revPBE+D3(BJ) predicts that a sheet of GaTe has an electron affinity (EA) of 3.74 eV.
r2SCAN meta-GGA gives the orthorhombic Ga3AsSb2(010) surface (space group Imm2) (6.3 Å film) an electron affinity (EA) of 4.68 eV.
DFT (PBE) predicts that the (11-20) surface of CaAl2Ge2 (space group P-3m1) (4.2 Å film) has an electron affinity (EA) of 3.60 eV.
Measurements on GeSe (Pnma) find an electron affinity of 4.27 eV (ionisation energy less the band gap). HSE06@PBE predicts that a 2D sheet of rhombohedral GeSe (2 layers) (remark: doubtful) has an electron affinity (EA) of 4.27 eV.
DFT (PBE) gives the (11-20) surface of CdZnSeTe (space group R3m) (4.4 Å film) an electron affinity (EA) of 3.54 eV.
DFT (PBE) predicts that the rhombohedral CuGaAsBr(11-20) surface (space group R3m) (6.1 Å film) has an electron affinity (EA) of 4.27 eV.
DFT (PBEsol) predicts that the (11-20) surface of Rb4PtPdC4 (space group P-3m1) (5.3 Å film) has an electron affinity (EA) of 0.59 eV.
DFT (PBEsol) predicts that the trigonal SrZn2Sb2(11-20) surface (space group P-3m1) (9.0 Å film) has an electron affinity (EA) of 3.07 eV.